LaY2NC2 in P-3m1; r2SCAN; lowest q = 0 optical phonon frequency ν_opt (minus sign if imaginary): 102.3 cm-1
Na4Be4As3P in I4mm; r2SCAN; density: 3.151 g/cm3; mean nearest-neighbour (NN) spacing: 2.504 angstrom; cell length a: 5.453 angstrom; cell parameter along the c axis: 13.60 angstrom; mean separation ⟨d⟩ between phosphorus and its 4 closest neighbors: 2.259 angstrom; mean separation ⟨d⟩ between arsenic and its 4 closest neighbors: 2.354 angstrom
B19 AuTi martensite, +0.5% biaxial strain in the (001) plane; AM05; average volume per atom: 16.4 Å³/atom; vs expt.: unstrained AuTi (Pm-3m): volume 17.23 Å³/atom (diffraction)
Al2Zr5 in C2/m, at 6 GPa; PBEsol; D(E) averaged from about 0.2 eV below to about 0.2 eV above E_F: 0.843 states/eV per atom
ScLaSe2 in P4/mmm, on the lattice of YScSe2; r2SCAN; mean nearest-neighbour (NN) spacing: 2.815 angstrom; average distance from the La site to its 6 nearest neighbors: 2.816 angstrom
Be3HgS2Se2 in Pmm2, -1.6% biaxial strain in the (001) plane; SCAN+rVV10; strain energy per atom: 3.826 meV atom⁻¹; mean biaxial stress (tension positive): -2.077 GPa
AlNi2Pd in P4/mmm, -1% uniaxial strain along [001]; HSE06; lowest q = 0 optical phonon frequency ν_opt (minus sign if imaginary): 155.8 cm-1
AgZrNb in I4mm; LDA; D(E) averaged from about 0.2 eV below to about 0.2 eV above E_F: 0.850 states/eV per atom; average Fermi velocity: 3.701 10⁵ m/s
YSH in P63/mmc, on the lattice of YSeH; DD-RSH-CAM; theoretical E_g: 3.27 eV
GaV4GeC2 in P-6m2; PBEsol; K_0: 196 GPa
orthorhombic GeS in Pnma, +3% shear strain between [010] and [100]; rVV10; strain energy per atom: 0.978 meV atom⁻¹; shear stress: 0.477 GPa
GePb2Te3 in P-3m1, at 6 GPa; CAM-B3LYP; theoretical E_g: 2.96 eV
CNH6F in R3m; HSE06+BSE; binding energy of the lowest Q = 0 exciton: 2.002 eV; energy of the first bright exciton: 6.483 eV; refractive index at λ = 589 nm from the Bethe–Salpeter equation: 1.500
delafossite AlCuO2 in R-3m; r2SCAN; average lattice thermal conductivity at 300 K: 65.29 W m⁻¹ K⁻¹; lattice thermal conductivity perpendicular to the c axis at 300 K: 58.89 W m⁻¹ K⁻¹; lattice thermal conductivity in the c direction at 300 K: 78.08 W m⁻¹ K⁻¹; average lattice thermal conductivity of the isotopically pure crystal at 300 K: 66.23 W m⁻¹ K⁻¹; vs expt.: thermal conductivity 3.5 W/(m K) (delafossite, 298 K), thermal conductivity 3.5 W/(m K) (delafossite, 298 K, bulk material)
Zn6Au2CuNb3 in Cmmm, -3.6% uniaxial strain along [010]; r2SCAN; cell length a: 4.080 angstrom; unit-cell parameter b: 11.62 angstrom; cell parameter along the c axis: 7.690 angstrom; density: 10.28 g/cm3; mean nearest-neighbour (NN) spacing: 2.665 angstrom; shortest Cu–neighbor distance in the first coordination shell: 2.632 angstrom
PdInCu in P21/m; r2SCAN+SOC; D(E) averaged from about 0.2 eV below to about 0.2 eV above E_F: 0.262 states/eV per atom